Calculated properties

formula & space group & system & theory & result & measured \\
\hline
Rb₂AgVCl₆ & C2/m, No. 12 & - & r2SCAN+rVV10 & average volume per atom 27 A^3/atom & - \\
Zr₃Cr₂Ga₃ & P6₃/mcm, No. 193 & - & PBEsol & theoretical density 7.30 g/cm^3; density of states at the Fermi level 0.58 per eV per atom & - \\
Ti₉Mo₃Si₄B₂ & P6̄2m, No. 189 & - & r2SCAN & ΔH_f -0.6 eV atom⁻¹ & - \\
Cs₂RbTaS₄ & P2₁/c, No. 14 & - & HSE06 & computed bandgap 3.9 eV & - \\
Hf(TeO₃)₂ & P3̄, No. 147 & - & PBE & average volume per atom 22 A^3/atom & - \\
NiBeSi & Pnma, No. 62 & - & r2SCAN & average volume per atom 10 A^3/atom & - \\
FeSnO₂F₂ & I4₁md, No. 109 & - & r2SCAN+U & ΔH_f -2.2 eV atom⁻¹ & - \\
MnPCl7 & P63 & - & r2SCAN+U & maximum on-site magnetic moment 4.50 μB; μ_0M 0.00 T; energy advantage of parallel spin alignment over the best alternative arrangement -16.7 meV per magnetic atom & - \\
spinel CdAl2S4 & Fd-3m & - & PBE & average volume per atom 20 A^3/atom & CdAl2S4 (I-4): volume 22.82 Å³/atom (diffraction) \\
MgTa2B6 & P6/mmm & - & PBE & net magnetization 0.0 Bohr magnetons per atom & - \\
ScVF6 & Fm-3m & - & r2SCAN & theoretical density 2.84 g/cm^3; energy relative to competing phases 10 meV atom⁻¹; cohesive energy E_c 5.51 eV atom⁻¹ & - \\
CsLiSO₄ & F4̄3m, No. 216 & - & r2SCAN & theoretical density 3.29 g/cm^3; energy relative to competing phases 11 meV atom⁻¹; cohesive energy E_c 4.42 eV atom⁻¹ & - \\
Cr3Si-type Nb₃Os & - & - & PBE & theoretical density 11.33 g/cm^3; energy relative to competing phases -105 meV atom⁻¹; cohesive energy E_c 7.61 eV atom⁻¹; density of states at the Fermi level 0.72 per eV per atom & density 11.59 g/cm³ \\
LiEu₂GaSn₂ & P3m1, No. 156 & - & r2SCAN+rVV10 & average volume per atom 25 A^3/atom & - \\
BaLaAgCuO₄ & P4mm, No. 99 & - & r2SCAN & maximum on-site magnetic moment 0.50 μB; μ_0M 0.00 T; energy advantage of parallel spin alignment over the best alternative arrangement -80 meV per magnetic atom & - \\
TiF4 & P21/m & no spin & r2SCAN+rVV10 & elastic shear modulus 16.6 GPa; Young's modulus 41.9 GPa & - \\
U₆C₅As₃ & C2/m, No. 12 & - & r2SCAN & maximum on-site magnetic moment 1.96 μB; μ_0M 0.20 T; abs((N_↑ − N_↓)/(N_↑ + N_↓)) at E_F 19 %; energy advantage of parallel spin alignment over the best alternative arrangement -19 meV per magnetic atom & - \\
MnFe₂ReO₆ & R3, No. 146 & - & r2SCAN+U & net magnetization 0.2 Bohr magnetons per atom & - \\
Cs2NbF6 & C2/m & - & r2SCAN & computed min. direct gap 0.79 eV & - \\
Cs₂Ni₃Se₄ & Fmmm, No. 69 & - & r2SCAN+rVV10 & theoretical density 5.37 g/cm^3; energy relative to competing phases -57 meV atom⁻¹; cohesive energy E_c 3.79 eV atom⁻¹ & - \\
RbMnPO₄ & Pna2₁, No. 33 & - & r2SCAN+U & maximum on-site magnetic moment 4.11 μB; μ_0M 0.00 T; energy advantage of parallel spin alignment over the best alternative arrangement -4.1 meV per magnetic atom & RbMnPO4 (P21): ordered moment 4.21 μB (for Mn, 2 K, neutron powder diffraction) \\
γ-PdCl₂ & - & - & r2SCAN+rVV10 & computed min. direct gap 1.12 eV & - \\
TlPbBr₃ & R3̄, No. 148 & - & r2SCAN+rVV10 & net magnetization 0.0 Bohr magnetons per atom & - \\
RbTl₄F₅ & I4/m, No. 87 & - & r2SCAN & theoretical density 7.61 g/cm^3; energy relative to competing phases 46 meV atom⁻¹; cohesive energy E_c 3.38 eV atom⁻¹ & - \\
VTcCl₆ & P312, No. 149 & element: Tc & PBEsol+U+V & mean U_LR 3.50 eV; mean extended Hubbard parameter V for metal–ligand pairs (linear response) 0.24 eV; d character of the VBM (PBEsol+U+V) 50 % & - \\
La₃O₃(BO₃) & Amm2, No. 38 & - & r2SCAN & theoretical density 5.46 g/cm^3; energy relative to competing phases 72 meV atom⁻¹; cohesive energy E_c 6.93 eV atom⁻¹ & - \\
Mg₂ThI₆ & P3m1, No. 156 & - & r2SCAN+rVV10 & theoretical density 5.48 g/cm^3; energy relative to competing phases 4 meV atom⁻¹; cohesive energy E_c 3.31 eV atom⁻¹ & - \\
Ac₄BiO₄Br & C2/m, No. 12 & - & r2SCANh & ΔH_f -3.0 eV atom⁻¹ & - \\
CaNi₃B₂ & P6₂22, No. 180 & - & PBE & average volume per atom 11 A^3/atom & - \\
LiMgP & Pnma & - & LAK & theoretical density 1.92 g/cm^3; energy relative to competing phases 11 meV atom⁻¹ & - \\
Ag₂MnF₆ & P4₂/mnm, No. 136 & - & PBE & maximum on-site magnetic moment 2.44 μB; μ_0M 0.25 T; energy advantage of parallel spin alignment over the best alternative arrangement 1 meV per magnetic atom & - \\
HfMnCo₂H & Immm, No. 71 & - & r2SCAN & theoretical density 9.99 g/cm^3; cohesive energy E_c 4.59 eV atom⁻¹; density of states at the Fermi level 0.24 per eV per atom & - \\